Computed values

Y2Ni4GaSi3 (P-4m2), (101) surface, no spin
functional: DFT-r2SCAN
surface energy: 1.85 J/m2

Ti8C4N3 (C2/m)
functional: r²SCAN, with independent particles
film's extinction coefficient k at 365 nm: 2.08
film's refractive index n at 365 nm: 2.99

In3AsS2 (Immm)
functional: Meep, on r²SCAN
contrast of the mask's dense lines: 92.8 %
mask's difference in best focus between two pitches: 11.8 nm

BeHgSn2As4 (I-42m)
functional: DFT-HSE06
theoretical least direct gap: 0.49 eV

CdSc2Se4 (Fd-3m)
functional: PBEsol, with the gap widened to HSE06's
electronic permittivity with the gap widened to HSE06's: 7.4
static permittivity with the gap widened to HSE06's: 17.1

Rh2SnSb (Pmc21)
functional: r²SCAN, from the Fermi surface
mean plasma frequency: 3.50 eV

Sr2AuSb (Fm-3m)
functional: DFT-r2SCAN
bulk modulus: 41 GPa

indium gallium zinc oxide (R3m)
functional: DD-RSH-CAM with spin-orbit coupling
theoretical band gap: 4.39 eV
measured: ZnInGaO4 (R-3m): band gap 3.27 eV (powder, optical gap)

ZnBeO2 (I-42d)
functional: DFT-r2SCAN
lattice thermal conductivity in its best direction at 300 K by the Boltzmann equation in r2SCAN: 28.20 W/(m K)
rise in the lattice thermal conductivity in r2SCAN at 300 K with one isotope of each element: 5.8 %

chromium(III) fluoride (R-3c)
functional: r²SCAN+U
theoretical least direct gap: 3.55 eV

Cr8Re (I4/mmm), (001) surface
functional: DFT-r2SCAN
surface energy: 2.58 J/m2

Mo4N3 (Imm2)
functional: r²SCAN, from the optical spectrum
plasma energy of the free electrons: 4.24 eV

wurtzite-derived Zn2PN3
functional: DFT-r2SCAN
density: 5.39 g/cm³
energy above competing phases: -202 meV/atom
cohesive energy: 3.98 eV/atom

Ca4IrO6 (R-3c)
functional: DFT-r2SCAN
remark: the magnetic order is undecided
largest atomic moment: 0.46 μB
magnetisation: 0.08 T
size of the spin polarisation at Fermi level: 100 %
lead of parallel spins over the best other order: 4 meV per magnetic atom
measured: ordered moment 0.42 μB (for Ir, 4 K, neutron powder diffraction)

Mo3N2 (R-3m), (01-12) surface
functional: DFT-r2SCAN
work function: 4.33 eV

BGGS (P1)
functional: DFT-HSE06
theoretical band gap: 3.85 eV
measured: BaGa2GeS6 (trigonal, R3): band gap 3.26 eV

MgAl2GeN4 (Pmn2_1), gap: HSE06, wavelength: 589, thickness: 500
functional: r²SCAN with independent particles and HSE06's gap, where absorption reaches 1 per μm
photon energy at which absorption reaches 1 per μm: 4.92 eV

HfZr (P-6m2)
functional: DFT-r2SCAN
shear modulus: 62 GPa
Young's modulus: 155 GPa

In3O3(BO3) (Cm)
functional: DFT-r2SCAN
density: 6.20 g/cm³
energy above competing phases: 111 meV/atom
cohesive energy: 5.00 eV/atom

CuIn3Sb2Te2 (P-4m2)
functional: DFT-r2SCAN
shear modulus: 22 GPa
Young's modulus: 56 GPa

MgCd2S3 (Cmc21)
functional: DFT-HSE06
theoretical least direct gap: 2.98 eV

Pd8Te (I4/mmm)
functional: DFT-r2SCAN
lowest plasma frequency of any direction: 4.15 eV
highest plasma frequency of any direction: 4.60 eV
plasma frequency along a: 4.15 eV
plasma frequency along b: 4.15 eV
plasma frequency along c: 4.60 eV
root-mean-square Fermi velocity: 3.30 10⁵ m/s

SrLaMgTaO6 (P2_1)
functional: DFT-r2SCAN
shear modulus: 84 GPa
Young's modulus: 212 GPa

InSn2Te3 (P-3m1)
functional: r²SCAN+rVV10
spin polarisation of the current, negative for the minority spin: 0.00 %
root-mean-square Fermi velocity: 7.28 10⁵ m/s
lowest plasma frequency of any direction: 3.67 eV
resistivity times mean free path: 26.2 10⁻¹⁶ Ω m²
resistivity times mean free path, along the best axis: 23.2 10⁻¹⁶ Ω m²
resistivity times mean free path, along the worst axis: 27.9 10⁻¹⁶ Ω m²